{"formula": "C3H6MoN2O6", "sg": "P21/m, no. 11", "case": "pressure: 3 GPa", "xc": "HSE06", "theoretical minimum direct band gap [eV]": 3.993}
{"formula": "CuInSi2O6", "sg": "R3, no. 146", "xc": "GW (G0W0@PBEsol)", "theoretical minimum direct band gap [eV]": 2.104}
{"formula": "Ca3ZnTaNbO9", "sg": "P3m1, no. 156", "xc": "DD-PBE0", "theoretical minimum direct band gap [eV]": 5.344}
{"formula": "SnTiCl6", "sg": "Fm-3m, no. 225", "xc": "HSE06", "theoretical minimum direct band gap [eV]": 2.527, "median optical transition energy [eV]": 4.585}
{"formula": "36H-SiC", "sg": "P3m1, no. 156", "experiment": "SiC (3C, F-43m): smallest direct gap 6.0 eV (298 K)", "xc": "HSE06", "theoretical minimum direct band gap [eV]": 3.937}
{"formula": "HfOS", "sg": "P213, no. 198", "xc": "PBEsol", "theoretical minimum direct band gap [eV]": 3.478}
{"formula": "AgGaCl3Br", "sg": "P1, no. 1", "xc": "HSE06", "theoretical minimum direct band gap [eV]": 4.620}
{"formula": "Al2CO", "sg": "R-3m, no. 166", "xc": "PBEsol", "theoretical minimum direct band gap [eV]": 0.605}
{"formula": "wurtzite CdO", "case": "[11-20] axis strained uniaxially by -2%", "experiment": "unstrained CdO (Fm-3m): smallest direct gap 2.35 eV (295 K)", "xc": "HSE06", "theoretical minimum direct band gap [eV]": 1.088}
{"formula": "CsPbBr3", "sg": "P4/mbm, no. 127", "case": "ε = -3% along [100], all other strain components zero", "xc": "HSE06", "theoretical minimum direct band gap [eV]": 2.422, "E_strain [meV atom⁻¹]": 3.057, "tension-positive uniaxial stress [GPa]": -0.764}
{"formula": "Li2MgCl4", "sg": "Cmmm, no. 65", "xc": "PBEsol", "theoretical minimum direct band gap [eV]": 5.809}
{"formula": "alpha-Al4SiC4", "case": "pressure: 3 GPa", "experiment": "Al4SiC4 (hexagonal wurtzite-type Al4SiC4, P63mc) at ambient pressure: smallest direct gap 3.2 eV (phase modulated spectroscopic ellipsometry)", "xc": "B1WC", "theoretical minimum direct band gap [eV]": 2.777}